First-principles data

I-AuBr, -1% biaxial strain in the (110) plane by DFT-LDA (remark: doubtful: it relaxed to a cell whose proportions differ from the given one's by over 8%) => volume per atom 24.4 Å³ per atom [experiment: unstrained AuBr (I41/amd): volume = 27.85 Å³/atom (diffraction)]
Co2Ir2NiCu3 (P1) by AM05 => average DOS within approximately ±0.4 eV of the Fermi level 1.137 states/eV per atom, spin polarisation of the electronic states near the Fermi level -37.72 %, maximum atom-resolved spin moment 1.791 μ_B
2H-WSe2 by MACE-MPA-0+D3(BJ) (machine-learned potential) => volume per atom 20.6 Å³ per atom [experiment: volume = 20.26 Å³/atom (diffraction)]
ordered PdPt3Ge0.5Si3.5 (Pm) by DFT-LDA (remark: doubtful: it includes the strain energy of another functional's geometry) => E_f -0.68 eV/atom
Cs2MnTe2 (Ibam) by GGA-PBEsol => volume per atom 42.0 Å³ per atom [experiment: volume = 43.20 Å³/atom (diffraction)]
YScAl2N4 (P2/m), -1% biaxial strain in the (001) plane by GW (G0W0 from PBE) => calculated minimum direct band gap 1.457 eV
NiCu2Zn (P4/mmm), -0.8% biaxial strain in the (001) plane by CHGNet 0.3.0 (machine-learned potential) => strain energy per atom 0.591 meV per atom, average in-plane normal stress (+ tensile, − compressive) -1.059 GPa
Tl2In2Cr2O7 (P-3m1) by PBE+U => maximum atom-resolved spin moment 1.780 μ_B
In4AlSbAs6 (C222) by GGA-PBE => crystal density 5.001 g/cm^3, avg. NN distance r_NN 2.611 Å, unit-cell parameter a 6.194 Å, b-axis lattice constant 18.26 Å, unit cell dimension c 6.208 Å, average distance from the Sb site to its 4 nearest neighbors 2.806 Å
ordered CdSe0.75Te0.25 (R-3m) by TPSS (remark: doubtful: it includes the strain energy of another functional's geometry) => E_f -0.44 eV/atom
Li8VO6 (R-3), at 2.5 GPa by DFT-LDA => average DOS within approximately ±0.4 eV of the Fermi level 0.263 states/eV per atom, spin polarisation of the electronic states near the Fermi level 98.33 %, maximum atom-resolved spin moment 0.940 μ_B
NaZnP (P4/nmm), -3% uniaxial strain along [001] by GGA-PBEsol => mean strain normal to the load axis 0.625 %